According to DFT-r2SCAN, the barium cadmium germanide Ba₂Cd₃Ge in R3̄m (remark: without LO-TO splitting) has a highest zone-center phonon of 137 cm⁻¹.
According to optPBE-vdW, HfNb3Ga2N2 in P3m1 (remark: doubtful: it includes the strain energy of another functional's geometry) has a formation energy of -0.84 eV per atom.
According to MS2, the yttrium tungsten nitride YWN₃ in Cmcm (remark: doubtful: it includes the strain energy of another functional's geometry) has a formation energy of -1.02 eV per atom.
According to r²SCAN+D3(BJ), tin disulfide in R3̄m (-1.6% equibiaxial strain in (0001)) (remark: without LO-TO splitting) has a highest zone-center phonon of 374 cm⁻¹. Experimentally, unstrained SnS2 (P-3m1) has a highest zone-centre phonon of 339 cm⁻¹ (single crystal, room-temperature far-infrared reflectivity).
According to DFT-PBEsol, scheelite-type LuVO4 in I41/a (-1.2% biaxial strain in the (110) plane) has a calculated smallest direct gap of 2.480 eV. In the lab, unstrained LuVO4 (I41/amd) shows a band gap of 3.8 eV (single crystal).
According to DFT-PBEsol, Ti₂NbC₂Si in P6₃mc (remark: without LO-TO splitting) has a highest zone-center phonon of 681 cm⁻¹.
According to r²SCAN+rVV10, palladium dioxide in R3̄m has a volume of 11.4 Å³ per atom.
According to DFT-PBEsol, BiSbS₂O₆F₂ in Pm has an electron effective mass of 0.72 electron masses.
At the DFT-r2SCAN level, thortveitite-type scandium pyrogermanate in C2/m (+3% equibiaxial strain in (100)) shows a lattice constant a of 6.386 Å, a lattice constant b of 8.962 Å, a lattice constant c of 5.068 Å, a density of 4.087 g/cm³, a mean distance to the nearest neighbour of 1.817 Å and a shortest distance from Sc to its first shell of neighbours of 2.073 Å.
According to PET-OMAD-S (machine-learned potential), Nb₆CN₂ in P312 has a volume of 13.4 Å³ per atom.
At the DFT (LDA) level, the scandium bismuth oxide ScBiO₄ in P2/c shows a calculated band gap of 1.08 eV.
At the DFT-r2SCAN level, the magnesium cadmium zinc sulfide MgCd₂Zn₃S₆ in P3m1 shows a volume of 22.0 Å³ per atom.
At the DFT (LDA) level, the niobium gold carbide Nb₂AuC in R3̄m (remark: without LO-TO splitting) shows a highest zone-center phonon of 687 cm⁻¹.
According to DFT-PBEsol, intermetallic Ti₅Pb in Cmmm has a lowest optical phonon at the zone centre (negative if imaginary) of 111.0 cm⁻¹.
According to DFT-r2SCAN, the tantalum titanium boride TaTiB₄ in Pmma (m/n superlattice, m = 2, n = 2) has an electron-phonon coupling constant λ of 0.323 and an electrons' mean free path at 300 K of 15.72 nm.
According to DFT-PBEsol, CSi₇ in Amm2 has a transverse speed of sound in a polycrystal of 4.982 km/s and an elastic Debye temperature of 636.5 K.
According to DFT (LDA), ZrRhPdAu in Pmmm has a volume of 15.6 Å³ per atom.
At the DFT-r2SCAN level, MgTiCuZn in F-43m (at 20 GPa) shows a volume of 13.0 Å³ per atom.
According to mBEEF, the potassium scandium bismuth telluride K₂ScBiTe₄ in P2/m has a hole mass (harmonic mean over directions) of 0.683 m_e.
At the DFT-r2SCAN level, intermetallic SrIn₅ in P6/mmm ([112̄0], [0001] shear strain component = +1.12%) shows a calculated band gap of 0.00 eV.
At the PET-MAD-S 1.6 (machine-learned potential) level, Y3Zr3Sb5As in Cm shows a transverse speed of sound in a polycrystal of 2.438 km/s and an elastic Debye temperature of 272.4 K.
According to PET-OMat-S (machine-learned potential), intermetallic TaRhPtCu in F4̄3m (remark: without LO-TO splitting) has a highest zone-center phonon of 183 cm⁻¹.
At the GFN1-xTB (tight binding) level, zinc blende aluminum phosphide ([111] axis strained uniaxially by +1.2%) shows an energy relative to the unstrained cell of 1.129 meV/atom and a uniaxial stress, positive in tension of 1.395 GPa.
At the DFT-PBEsol level, AcZn₂PAsN₃ in Cm shows an electron effective mass of 0.24 electron masses.
According to DFT-PBEsol, the calcium selenide CaSe₂ in C2/c has a calculated smallest direct gap of 0.222 eV.
At the DFT-HSE06 level, intermetallic Y₂ZnAl in Fm3̄m shows a density of states within about 0.2 eV of the Fermi level of 0.420 states/eV per atom and a mean Fermi velocity of 5.336 10⁵ m/s.
At the DFT-r2SCAN level, the lithium indium niobium oxide LiIn₂NbO₆ in R3 shows a formation energy of -2.24 eV per atom.
At the DFT-HSE06 level, B2 VRu in Pm3̄m ([111] axis strained uniaxially by +3%) shows a volume of 13.2 Å³ per atom. In experiments on unstrained VRu (Pm-3m), the volume is 13.50 Å³/atom (diffraction).
At the PET-OMat-S (machine-learned potential) level, intermetallic MnAl₅ in P6̄2m (+1% equibiaxial strain in (0001)) (remark: without LO-TO splitting) shows a highest zone-center phonon of 405 cm⁻¹.
According to DFT-PBEsol, Ta₄CN in C2/m has a bulk modulus of 281 GPa.
According to HSE12, intermetallic Mg₄CuAl in I422 has a volume of 19.7 Å³ per atom.
At the DFT-PBEsol level, Be2PN3 in Cmc21 shows a static dielectric constant of 8.9.